When magnesium zirconium titanium oxide (Mg2ZrTiO6) in P4/mmm, No. 123 is calculated with SevenNet-l3i5 (machine-learned potential), the shear modulus (Hill average) is 67.92 GPa, the Young's modulus (Hill average) is 179.8 GPa, the elastic constant C11 is 260.7 GPa, the elastic constant C12 is 162.1 GPa, the elastic constant C13 is 90.34 GPa and the elastic constant C33 is 318.0 GPa. When tantalum niobium nitride (TaNb3N4) in Pmm2, No. 25 is calculated with PET-MAD-S 1.6 (machine-learned potential), the shear modulus (Hill average) is 178.7 GPa, the Young's modulus (Hill average) is 429.2 GPa, the Poisson's ratio (Hill average) is 0.201, the longitudinal speed of sound in a polycrystal is 6.899 km/s, the transverse speed of sound in a polycrystal is 4.221 km/s and the elastic Debye temperature is 630.2 K. We ran PBE+D3(BJ) on SnPtS2Se2 in P2/m, No. 10 and found that its shear modulus (Hill average) is 27.57 GPa and its Young's modulus (Hill average) is 68.23 GPa. When In3PAsSb in Imm2, No. 44 is calculated with r²SCAN+D3(BJ), the shear modulus (Hill average) is 27.52 GPa, the Young's modulus (Hill average) is 71.24 GPa, the Poisson's ratio (Hill average) is 0.294, the Vickers hardness (empirical estimate) is 4.156 GPa and the longitudinal speed of sound in a polycrystal is 4.173 km/s. We ran PET-OMat-S (machine-learned potential) on HfIrSi2 in Pmma and found that its shear modulus (Hill average) is 61.26 GPa, its Young's modulus (Hill average) is 162.2 GPa, its Poisson's ratio (Hill average) is 0.324, its longitudinal speed of sound in a polycrystal is 4.609 km/s, its transverse speed of sound in a polycrystal is 2.352 km/s and its elastic Debye temperature is 311.3 K. When HfGe2Si3N8 in C2 is calculated with SevenNet-0 (machine-learned potential), the shear modulus (Hill average) is 76.58 GPa, the Young's modulus (Hill average) is 198.2 GPa, the Poisson's ratio (Hill average) is 0.294, the longitudinal speed of sound in a polycrystal is 6.889 km/s, the transverse speed of sound in a polycrystal is 3.723 km/s and the elastic Debye temperature is 553.5 K. When Zr2CuZnSi4 in P-4m2 is calculated with PET-OMAD-S (machine-learned potential), the shear modulus (Hill average) is 87.09 GPa, the Young's modulus (Hill average) is 211.6 GPa, the elastic constant C11 is 229.5 GPa, the elastic constant C12 is 87.10 GPa, the elastic constant C13 is 78.48 GPa and the elastic constant C33 is 177.3 GPa. When Ba2NiB6O12 in R-3, No. 148 is calculated with PET-OMat-S (machine-learned potential), the shear modulus (Hill average) is 35.02 GPa, the Young's modulus (Hill average) is 88.38 GPa, the elastic constant C11 is 167.6 GPa, the elastic constant C12 is 40.57 GPa, the elastic constant C13 is 29.17 GPa and the elastic constant C33 is 72.19 GPa. When TaNb3P4 in C2/m is calculated with PET-OMat-S (machine-learned potential), the shear modulus (Hill average) is 56.99 GPa, the Young's modulus (Hill average) is 153.4 GPa, the Poisson's ratio (Hill average) is 0.346, the longitudinal speed of sound in a polycrystal is 5.743 km/s, the transverse speed of sound in a polycrystal is 2.789 km/s and the elastic Debye temperature is 366.3 K. When ZrNbSi2 in P21/m is calculated with PET-OMat-S (machine-learned potential), the shear modulus (Hill average) is 96.56 GPa and the Young's modulus (Hill average) is 241.2 GPa. We ran SevenNet-0 (machine-learned potential) on magnesium zinc oxide (MgZn5O6) in R3, No. 146 and found that its shear modulus (Hill average) is 40.48 GPa, its Young's modulus (Hill average) is 110.1 GPa, its elastic constant C11 is 186.5 GPa, its elastic constant C12 is 111.2 GPa, its elastic constant C13 is 94.86 GPa and its elastic constant C33 is 200.8 GPa. When Hg5SSe2Te2 in R3m, No. 160 is calculated with PBEsol (remark: doubtful), the shear modulus (Hill average) is 11.52 GPa, the Young's modulus (Hill average) is 31.97 GPa, the elastic constant C11 is 65.69 GPa, the elastic constant C12 is 42.70 GPa, the elastic constant C13 is 33.26 GPa and the elastic constant C33 is 78.16 GPa. We ran PET-OMAD-S (machine-learned potential) on SrZrB4C4 in P4/m, No. 83 and found that its shear modulus (Hill average) is 126.7 GPa, its Young's modulus (Hill average) is 306.7 GPa, its elastic constant C11 is 506.3 GPa, its elastic constant C12 is 186.2 GPa, its elastic constant C13 is 51.34 GPa and its elastic constant C33 is 206.3 GPa. We ran r²SCAN+D3(BJ) on Se in R-3 and found that its shear modulus (Hill average) is 9.51 GPa, its Young's modulus (Hill average) is 23.40 GPa, its energy relative to the P3221 structure is 24.72 meV/atom and its Poisson's ratio (Hill average) is 0.230. Measurements on Se (P3121) find a shear modulus of 9 GPa. Measurements on Se (amorphous) find a Young's modulus of 9.62 GPa and a Poisson's ratio of 0.33. We ran MACE-MPA-0 (machine-learned potential) on zirconium molybdenum nitride (Zr2MoN3) in I4/mmm, No. 139 and found that its shear modulus (Hill average) is 101.6 GPa, its Young's modulus (Hill average) is 270.8 GPa, its elastic constant C11 is 422.8 GPa, its elastic constant C12 is 239.7 GPa, its elastic constant C13 is 165.4 GPa and its elastic constant C33 is 440.9 GPa. When rock-salt ScN in Fm-3m is calculated with r²SCAN, the shear modulus (Hill average) is 168.2 GPa, the Young's modulus (Hill average) is 399.6 GPa, the elastic constant C12 is 110.6 GPa, the elastic constant C44 is 178.0 GPa and the Poisson's ratio (Hill average) is 0.188. When AuIn2 intermetallic in Fm-3m, No. 225 is calculated with MACE-MPA-0 (machine-learned potential), the shear modulus (Hill average) is 16.58 GPa, the Young's modulus (Hill average) is 44.99 GPa, the elastic constant C11 is 75.22 GPa, the elastic constant C12 is 40.72 GPa and the elastic constant C44 is 16.16 GPa. We ran SevenNet-l3i5+D3(BJ) (machine-learned potential) on InGaSe2 in P63mc and found that its shear modulus (Hill average) is 12.22 GPa, its Young's modulus (Hill average) is 32.42 GPa, its elastic constant C11 is 66.91 GPa, its elastic constant C12 is 34.59 GPa, its elastic constant C13 is 12.96 GPa and its elastic constant C33 is 41.99 GPa. When β′-AgZn in Pm-3m, No. 221 is calculated with MACE-MPA-0 (machine-learned potential), the shear modulus (Hill average) is 19.88 GPa, the Young's modulus (Hill average) is 55.44 GPa, the elastic constant C11 is 93.00 GPa, the elastic constant C12 is 84.51 GPa, the elastic constant C44 is 47.83 GPa and the Poisson's ratio (Hill average) is 0.394. As measured, it has a C11 of 101.9 GPa (ultrasonic pulse-echo data of Matsuo 1980) and a C44 of 54.8 GPa (ultrasonic pulse-echo data of Matsuo 1980). When InGaAl2SbAs3 in Amm2, No. 38 is calculated with MACE-MPA-0 (machine-learned potential), the shear modulus (Hill average) is 27.32 GPa and the Young's modulus (Hill average) is 71.13 GPa. We ran PET-OMat-S (machine-learned potential) on Ti2MnFe intermetallic in P4/mmm, No. 123 and found that its shear modulus (Hill average) is 74.16 GPa, its Young's modulus (Hill average) is 194.7 GPa, its elastic constant C11 is 315.8 GPa, its elastic constant C12 is 105.3 GPa, its elastic constant C13 is 100.5 GPa and its elastic constant C33 is 317.2 GPa. When Ti5HfCN5 in P3m1, No. 156 is calculated with PET-OMAD-S (machine-learned potential), the shear modulus (Hill average) is 165.1 GPa, the Young's modulus (Hill average) is 407.9 GPa, the elastic constant C11 is 465.6 GPa, the elastic constant C12 is 134.9 GPa, the elastic constant C13 is 171.6 GPa and the elastic constant C33 is 428.6 GPa. We ran PET-OMat-S (machine-learned potential) on rubidium niobium oxide (RbNb2O6) in Fd-3m, No. 227 and found that its shear modulus (Hill average) is 55.90 GPa, its Young's modulus (Hill average) is 138.5 GPa, its elastic constant C11 is 150.0 GPa, its elastic constant C12 is 57.76 GPa, its elastic constant C44 is 63.57 GPa and its Poisson's ratio (Hill average) is 0.239. We ran PET-OMAD-S (machine-learned potential) on Mg2YCAs in P4mm, No. 99 and found that its shear modulus (Hill average) is 52.41 GPa, its Young's modulus (Hill average) is 127.5 GPa, its elastic constant C11 is 176.0 GPa, its elastic constant C12 is 43.80 GPa, its elastic constant C13 is 51.38 GPa and its elastic constant C33 is 77.99 GPa.